Calculated properties

AlCuNiTi [P4mm], -1.2% biaxial strain parallel to (001) by DFT (PBEsol) → average volume per atom 12.8 A^3/atom
VTaO5 [I4mm] by PET-OMat-S+D3(BJ) (machine-learned potential) → average volume per atom 17.4 A^3/atom; vs observed: VTaO5 (Pnma): volume = 16.19 Å³/atom (diffraction)
ordered Mg0.5Cd0.5O [P4/mmm] by DFT (PBEsol) → average volume per atom 11.5 A^3/atom
Cu2AgNi [R3m], -2% uniaxial strain parallel to [0001] by EAM (force field) → average volume per atom 13.3 A^3/atom
Zn4CuAs3 [P-6m2] by DFT (PBEsol) → average volume per atom 17.6 A^3/atom
Zn2Ca3SrN4 [Amm2] by DFT (PBEsol) → average volume per atom 16.5 A^3/atom
Pb3C2Ge [P3m1], +0.75% biaxial strain parallel to (0001) by MACE-MPA-0 (machine-learned potential) → average volume per atom 22.7 A^3/atom
MgKSb [P4/nmm] by MACE-MPA-0 (machine-learned potential) → average volume per atom 32.6 A^3/atom; vs observed: volume = 31.65 Å³/atom (diffraction)
zinc blende GaSb [F-43m] by DFT (PBEsol) → average volume per atom 28.5 A^3/atom
HfSn2O6 [I4/mmm] by DFT (PBEsol) → average volume per atom 10.9 A^3/atom
Fe3Sn [Fm-3m], spins alternating (110) planes by DFT (PBEsol) → average volume per atom 13.0 A^3/atom; vs observed: Fe3Sn (P63/mmc): volume = 13.98 Å³/atom (diffraction)
Ge3SiC [R3m] by DFT (PBEsol) → average volume per atom 17.8 A^3/atom
ordered W0.25Mo0.75O3 [Pm], +2.4% uniaxial strain parallel to [100] by rev-vdW-DF2 → average volume per atom 12.9 A^3/atom
InAlPBi [P3m1] by PBE+D3 → average volume per atom 28.8 A^3/atom
Mn3OF5 [C2/m] by PBE+U → average volume per atom 13.1 A^3/atom
NaN3 [C2/m], at 1.5 GPa by PET-OMat-S (machine-learned potential) → average volume per atom 14.0 A^3/atom
delafossite InCuO2 [R-3m], -0.8% biaxial strain parallel to (11-20) by PBEsol+D3 → average volume per atom 13.6 A^3/atom; vs observed: unstrained InCuO2 (R-3m): volume = 13.60 Å³/atom (diffraction)
In4Ga3PAs6 [R3m], -1.5% uniaxial strain along [0001] by PET-OMat-S (machine-learned potential) → average volume per atom 26.5 A^3/atom
InBPAs [R3m], pressurized to 5 GPa by PET-OMat-S+D3(BJ) (machine-learned potential) → average volume per atom 16.5 A^3/atom
Pb2GaSbO6 [P4/mmm] by MACE-MPA-0 (machine-learned potential) → average volume per atom 13.2 A^3/atom
AlMg [R-3m], +1% uniaxial strain parallel to [1-100] by DFT (PBE) → average volume per atom 19.9 A^3/atom
HfZrSe4 [I-4m2], -3% uniaxial strain along [001] by PET-OMat-S+D3(BJ) (machine-learned potential) → average volume per atom 24.6 A^3/atom
Co7Fe [P4/mmm] by MACE-MPA-0 (machine-learned potential) → average volume per atom 11.1 A^3/atom
Ti4LiNaO8 [F-43m] by PET-OMat-S (machine-learned potential) → average volume per atom 11.4 A^3/atom
Ga8CoLu2 [P4/mmm] by PET-OMat-S (machine-learned potential) → average volume per atom 17.7 A^3/atom
AlTlMg2 [F-43m] by PBEsol+D3(BJ)-ATM → average volume per atom 21.1 A^3/atom
ZrSi2N4 [P2_1/m] by DFT (PBEsol) → average volume per atom 12.4 A^3/atom
SnGe4SeTe4 [Cm] by PET-OMAD-S (machine-learned potential) → average volume per atom 26.2 A^3/atom
SnSi3C4 [Amm2], +1.5% uniaxial strain along [001] by revPBE → average volume per atom 12.1 A^3/atom
Zr2Al3C4 [P63/mmc] by DFT (PBE) → average volume per atom 12.1 A^3/atom
Rb2MgCaF6 [Fm-3m], +0.5% uniaxial strain parallel to [001] by PET-OMat-S (machine-learned potential) → average volume per atom 16.1 A^3/atom
CdBeSi2P4 [I-4], pressurized to 16 GPa by DFT (r2SCAN) → average volume per atom 16.5 A^3/atom